DFT results

| Compound | Space group | System | Functional | Remark | Result | measured |
|---|---|---|---|---|---|---|
| AgNi2IO6 | R3 | ε_biax = +2% in the (0001) plane | hybrid DFT (HSE06) | not the ground state | lattice constant a 5.366 Å; unit-cell parameter c 14.31 Å; density 6.258 g/cm³; average nearest-neighbor distance ⟨dNN⟩ 1.966 Å; shortest Ni–neighbor distance in the first coordination shell 2.040 Å; d_max from Ni to its first coordination shell 2.223 Å | - |
| CoNi3SiGe | P-6m2 | - | DFT (r2SCAN) | - | lattice constant a 3.923 Å; unit-cell parameter c 4.961 Å; density 8.432 g/cm³; average nearest-neighbor distance ⟨dNN⟩ 2.319 Å | - |
| Ta4VWMn2 | P4/mmm | ε_biax = +2% in the (001) plane | DFT (r2SCAN) | - | lattice constant a 3.174 Å; unit-cell parameter c 12.42 Å; density 14.18 g/cm³; average nearest-neighbor distance ⟨dNN⟩ 2.713 Å; shortest Mn–neighbor distance in the first coordination shell 2.695 Å; d_max from Mn to its first coordination shell 2.700 Å | - |
| Fe4Co2PtNi3 | Amm2 | under 12 GPa | DFT (r2SCAN) | - | lattice constant a 3.486 Å; lattice constant b 3.588 Å; unit-cell parameter c 17.69 Å; density 10.69 g/cm³; average nearest-neighbor distance ⟨dNN⟩ 2.457 Å; shortest Ni–neighbor distance in the first coordination shell 2.424 Å | - |
| C4H4N6S2 | C2/c | under 4 GPa | r²SCAN+D3(BJ) | - | lattice constant a 12.83 Å; lattice constant b 5.737 Å; unit-cell parameter c 9.844 Å; density 2.149 g/cm³; average nearest-neighbor distance ⟨dNN⟩ 1.244 Å; shortest N–neighbor distance in the first coordination shell 1.045 Å | C4H4N6S2 (C2/c): a = 14.052, b = 6.404, c = 9.928 Å (single crystal, 293 K, single-crystal X-ray diffraction, on the paper's own axes) |
| CdSnS | Cmcm | under 1 GPa | r²SCAN+rVV10 | - | lattice constant a 3.998 Å; lattice constant b 12.50 Å; unit-cell parameter c 5.677 Å; density 6.160 g/cm³; average nearest-neighbor distance ⟨dNN⟩ 2.753 Å; Cd-site bond length averaged over the 2 nearest neighbours 2.839 Å | - |
| Ni6Cu5Al | Immm | -2% uniaxial strain along [010] | DFT (r2SCAN) | - | lattice constant a 3.621 Å; lattice constant b 6.729 Å; unit-cell parameter c 10.83 Å; density 8.770 g/cm³; average nearest-neighbor distance ⟨dNN⟩ 2.458 Å; shortest Ni–neighbor distance in the first coordination shell 2.450 Å | - |
| AgCd2AlTe4 | I-42m | - | DFT-PBEsol | - | lattice constant a 6.389 Å; unit-cell parameter c 12.56 Å; density 5.637 g/cm³; average nearest-neighbor distance ⟨dNN⟩ 2.694 Å | - |
| AgInSe2 | R-3m | uniaxial strain ε = +2% along [11-20] | DFT (r2SCAN) | - | lattice constant a 3.968 Å; unit-cell parameter c 19.77 Å; density 6.948 g/cm³; average nearest-neighbor distance ⟨dNN⟩ 2.769 Å; shortest In–neighbor distance in the first coordination shell 2.742 Å; d_max from In to its first coordination shell 2.822 Å | AgInSe2 (α-NaFeO2 type, R-3m): a = 3.947, c = 19.884 Å (300 K, high-pressure phase, metastable at 1 bar); unstrained AgInSe2 (chalcopyrite, I-42d): density 5.81 g/cm³ (X-ray) |
| Cd2Hg2S3Se | Pm | - | hybrid DFT (HSE06) | - | lattice constant a 5.975 Å; lattice constant b 4.226 Å; unit-cell parameter c 8.442 Å; density 6.240 g/cm³; average nearest-neighbor distance ⟨dNN⟩ 2.572 Å; cell angle beta (conventional cell) 90.02 deg | - |
| MnCu2TeO6 | R3 | - | DFT-PBEsol | - | lattice constant a 5.186 Å; unit-cell parameter c 13.44 Å; density 6.458 g/cm³; average nearest-neighbor distance ⟨dNN⟩ 1.935 Å; d_max from Mn to its first coordination shell 1.961 Å | - |
| Rb2TeCl4Br2 | I4/mmm | - | hybrid DFT (HSE06) | - | lattice constant a 7.510 Å; unit-cell parameter c 10.66 Å; density 3.314 g/cm³; average nearest-neighbor distance ⟨dNN⟩ 2.841 Å; shortest Te–neighbor distance in the first coordination shell 2.533 Å; d_max from Te to its first coordination shell 2.697 Å | - |
| Ba3ZrTi2O9 | P-3m1 | - | DFT-PBEsol | - | lattice constant a 5.710 Å; unit-cell parameter c 7.003 Å; density 6.239 g/cm³; average nearest-neighbor distance ⟨dNN⟩ 2.155 Å | - |
| TiNb2Mo3 | Cmmm | ε_biax = +0.75% in the (010) plane | DFT (r2SCAN) | - | lattice constant a 4.555 Å; lattice constant b 13.43 Å; unit-cell parameter c 3.224 Å; density 8.782 g/cm³; average nearest-neighbor distance ⟨dNN⟩ 2.749 Å; shortest Mo–neighbor distance in the first coordination shell 2.738 Å | - |
| WNb2S4Se2 | P3m1 | ε_biax = +3% in the (0001) plane | r²SCAN+D3(BJ) | - | lattice constant a 3.421 Å; unit-cell parameter c 18.96 Å; density 5.668 g/cm³; average nearest-neighbor distance ⟨dNN⟩ 2.513 Å; shortest W–neighbor distance in the first coordination shell 2.555 Å; d_max from W to its first coordination shell 2.555 Å | - |
| Ir3Fe3Pd | Cmcm | under 6 GPa | DFT (r2SCAN) | - | lattice constant a 3.831 Å; lattice constant b 25.11 Å; unit-cell parameter c 3.855 Å; density 15.23 g/cm³; average nearest-neighbor distance ⟨dNN⟩ 2.557 Å; shortest Pd–neighbor distance in the first coordination shell 2.566 Å | - |
| In4HgS3 | P2/c | - | DFT (r2SCAN) | - | lattice constant a 7.075 Å; lattice constant b 8.293 Å; unit-cell parameter c 6.860 Å; density 6.619 g/cm³; average nearest-neighbor distance ⟨dNN⟩ 2.787 Å; cell angle beta (conventional cell) 109.5 deg | - |
| VMoSiGe3 | Cm | - | DFT (r2SCAN) | - | lattice constant a 8.089 Å; lattice constant b 4.613 Å; unit-cell parameter c 9.212 Å; density 7.593 g/cm³; average nearest-neighbor distance ⟨dNN⟩ 2.618 Å; cell angle beta (conventional cell) 90.09 deg | - |
| In2AsAl2P5 | I-4m2 | - | DFT-PBEsol | - | lattice constant a 4.157 Å; unit-cell parameter c 25.95 Å; density 3.802 g/cm³; average nearest-neighbor distance ⟨dNN⟩ 2.419 Å | - |
| Mg2Cd3Se3Te2 | R3m | ε_biax = -4.5% in the (10-10) plane | DFT (r2SCAN) | - | lattice constant a 4.532 Å; unit-cell parameter c 51.52 Å; density 5.021 g/cm³; average nearest-neighbor distance ⟨dNN⟩ 2.617 Å; shortest Mg–neighbor distance in the first coordination shell 2.517 Å; d_max from Mg to its first coordination shell 2.723 Å | - |
| MnPt3Ni4 | P4/mmm | - | DFT-PBEsol | not the ground state | lattice constant a 2.685 Å; unit-cell parameter c 13.91 Å; density 14.49 g/cm³; average nearest-neighbor distance ⟨dNN⟩ 2.553 Å; shortest Pt–neighbor distance in the first coordination shell 2.596 Å; d_max from Pt to its first coordination shell 2.685 Å | - |
| Fe4MnAl2 | R-3m | under 2 GPa | DFT-PBEsol | - | lattice constant a 4.028 Å; unit-cell parameter c 17.21 Å; density 6.843 g/cm³; average nearest-neighbor distance ⟨dNN⟩ 2.401 Å; Mn-site bond length averaged over the 8 nearest neighbours 2.467 Å | - |
| CdHg3Mg4S2Se6 | Cm | uniaxial strain ε = +1% along [010] | hybrid DFT (HSE06) | - | lattice constant a 28.43 Å; lattice constant b 4.296 Å; unit-cell parameter c 7.329 Å; density 5.183 g/cm³; average nearest-neighbor distance ⟨dNN⟩ 2.565 Å; shortest S–neighbor distance in the first coordination shell 2.453 Å | - |
| PbTi2RuO6 | Fm-3m | under 8 GPa | DFT (r2SCAN) | - | lattice constant a 7.690 Å; density 7.303 g/cm³; average nearest-neighbor distance ⟨dNN⟩ 2.082 Å; Ru-site bond length averaged over the 12 nearest neighbours 2.719 Å | - |